DFT results

With PET-MAD-S 1.6+D3(BJ) (machine-learned potential), we obtain for Ga6Al2Se5S3 (P3m1) (at 2 GPa) an average volume per atom of 22.1 Å³ per atom. With LDA, we obtain for MgLa2HfO6 (R-3) an average volume per atom of 12.5 Å³ per atom. With r2SCAN, we obtain for orthorhombic ordered In0.8Al0.2P0.8Sb0.2 (Imm2, orthorhombic) (at 4 GPa) an average volume per atom of 24.8 Å³ per atom. Calculations on L12 TiCo3 (Pm-3m) (-3% biaxial strain in the (110) plane) with PET-OMat-S (machine-learned potential) yield an average volume per atom of 11.0 Å³ per atom. When unstrained TiCo3 (Pm-3m) is measured, the volume is 11.80 Å³/atom (diffraction). Calculations on tetragonal Al5Pt2Ti (I4/mmm, tetragonal) (-1.2% uniaxial strain along [100]) with PET-OMAD-S (machine-learned potential) yield an average volume per atom of 14.9 Å³ per atom. Calculations on hexagonal CdYbLi (P-6m2, hexagonal) (-4.5% uniaxial strain along [11-20]) with r2SCAN yield an average volume per atom of 24.7 Å³ per atom. Calculations on rhombohedral perovskite lanthanum cobaltite (+1% biaxial strain in the (0001) plane) with MS2 yield an average volume per atom of 11.1 Å³ per atom. Experiment gives unstrained LaCoO3 (Pm-3m) a volume of 11.15 Å³/atom (diffraction). With PBEsol, we obtain for hexagonal CuCaAs (P-62m, hexagonal) an average volume per atom of 18.3 Å³ per atom. Calculations on tetragonal AgTi (P4/mmm, tetragonal) with HSE06 yield an average volume per atom of 17.0 Å³ per atom. In the lab, it shows a volume of 17.17 Å³/atom (diffraction). With PET-OMat-S (machine-learned potential), we obtain for tetragonal Sc2BeSiN4 (I-42m, tetragonal) an average volume per atom of 11.5 Å³ per atom. Calculations on Pt4AuNi5 (P4/mmm) (spins ferromagnetic) with r2SCAN (remark: doubtful) yield an average volume per atom of 13.3 Å³ per atom. Calculations on Pb4CdSe3Te2 (R-3m) with PBE0 yield an average volume per atom of 29.9 Å³ per atom. Calculations on ScPb2TaO6 (I4/m) with HSE06 yield an average volume per atom of 13.3 Å³ per atom. Calculations on trigonal MoCl6 (P-31m, trigonal) with PET-OMat-S+D3(BJ) (machine-learned potential) yield an average volume per atom of 25.1 Å³ per atom. With MS-B86bl, we obtain for Ti3Si (Pm-3n) an average volume per atom of 15.7 Å³ per atom. With LDA, we obtain for MnTiO3-II (remark: not the ground state) an average volume per atom of 10.2 Å³ per atom. In the lab, MnTiO3 (R-3) shows a volume of 10.89 Å³/atom (diffraction). Calculations on 1T-tin diselenide (+0.75% biaxial strain in the (10-10) plane) with rev-vdW-DF2 yield an average volume per atom of 26.6 Å³ per atom. Experimentally, unstrained SnSe2 (P-3m1) has a volume of 25.64 Å³/atom (diffraction). Calculations on orthorhombic Sn3AlNiCe (Cmcm, orthorhombic) with HSE06 yield an average volume per atom of 21.6 Å³ per atom. Calculations on monoclinic C12H14N4O2 (P2_1/c, monoclinic) with rVV10 yield an average volume per atom of 8.6 Å³ per atom. Measurements on C12H14N4O2 (P21/c) find a volume of 9.33 Å³/atom (288 K, diffraction). With r²SCAN+D3(BJ), we obtain for triclinic PdO2F2 (P-1, triclinic) an average volume per atom of 12.4 Å³ per atom. Calculations on orthorhombic Al3Fe5 (Cmmm, orthorhombic) (-0.75% uniaxial strain along [001]) with BEEF-vdW (remark: doubtful) yield an average volume per atom of 11.9 Å³ per atom. With optB88-vdW, we obtain for monoclinic MoSnS4 (Cm, monoclinic) an average volume per atom of 20.7 Å³ per atom. Calculations on rhombohedral BiSb3Se3 (R-3m, rhombohedral) with r²SCAN+D3(BJ) yield an average volume per atom of 29.0 Å³ per atom. With MACE-MPA-0 (machine-learned potential), we obtain for orthorhombic AlNi2Ba2 (Immm, orthorhombic) an average volume per atom of 27.1 Å³ per atom.